Formula, Space group, System, Method, Remark, Result, experiment
CsZnCrF6, Imma, -, PBE+U, -, formation energy -3.0 eV/atom, -
CuAu-ordered In0.5Ga0.5Sb, -, -, DFT (PBE), without LO-TO splitting, highest zone-center phonon frequency 195 cm-1, -
ordered Al0.5In0.5As, "P-3m1, trigonal", -, optB88-vdW, -, density of states within about 0.2 eV of the Fermi level 0.456 states/eV per atom, -
Cr2HgRb3Ge2, "Pmmn, orthorhombic", -, DFT (PBE), -, volume 37 Å³/atom, -
4H-SiC, -, +1.2% biaxial strain in the (0001) plane, Tersoff (force field), -, "energy relative to the unstrained cell 5.381 meV/atom; mean in-plane stress, positive in tension 6.791 GPa", -
ordered Si0.5Ge0.5, "P-3m1, trigonal", "+4.5% biaxial strain in the (0001) plane, other dimensions held", GFN1-xTB (tight binding), -, lowest optical phonon at the zone centre (negative if imaginary) 41.61 cm⁻¹, -
ordered Na0.6Li0.4F, "I4/mmm, tetragonal", -, DFT (PBE), -, formation energy -2.8 eV/atom, -
cubic Si3N4, -, +1.6% biaxial strain in the (110) plane, DFT (PBEsol), -, "energy relative to the unstrained cell 9.708 meV/atom; mean in-plane stress, positive in tension 11.69 GPa", -
Mn3Ge, "P63/mmc, hexagonal", -, DFT (LDA), -, largest spin moment on one atom 1.367 μB, "ordered moment = 2.5 μB (for Mn, roughly, at 100 K, by neutron diffraction, on a powder)"
Al5InN5As, "P3m1, trigonal", on the lattice of GaAl5N5As, DFT (LDA), -, calculated band gap 0.0 eV, -
Mg4S2TeSe, P-4m2, -, DFT (PBEsol), -, density 2.956 g/cm³; mean distance to the nearest neighbour 2.522 Å; lattice constant a 4.204 Å; lattice constant c 23.39 Å; mean distance from the Mg site to its 4 nearest neighbours 2.564 Å, -
δ′-Ti2N, -, -, DFT (r2SCAN), -, calculated band gap 0.0 eV, -
rocksalt ZrC, "Fm-3m, cubic", -, DFT (PBEsol), -, density of states within about 0.2 eV of the Fermi level 0.152 states/eV per atom; mean Fermi velocity 5.629 10⁵ m/s, -
Sn2Cu3Ag3, "Amm2, orthorhombic", -2% biaxial strain in the (010) plane, DFT (PBE), -, longest distance from Cu to its first shell of neighbours 3.414 Å; strain normal to the (010) plane 3.054 %, -
SnVO4, "Cmmm, orthorhombic", -, DFT (PBEsol), -, net magnetic moment 0.2 μB/atom, -
α-PbO2-type GeO2, Pbcn, -, MACE-MPA-0+D3(BJ) (machine-learned potential), -, volume 9 Å³/atom, GeO2 (P42/mnm): volume = 9.26 Å³/atom (diffraction)